Computed values

francium cesium iodide (FrCs3I4) in Cmmm, no. 65 by N12 (remark: without LO-TO splitting) => top optical phonon 58 cm⁻¹
Mg2SiO4 in Fd-3m by DFT-PBEsol (remark: without LO-TO splitting) => top optical phonon 810 cm⁻¹ [experiment: highest zone-centre phonon 834 cm⁻¹ (Raman)]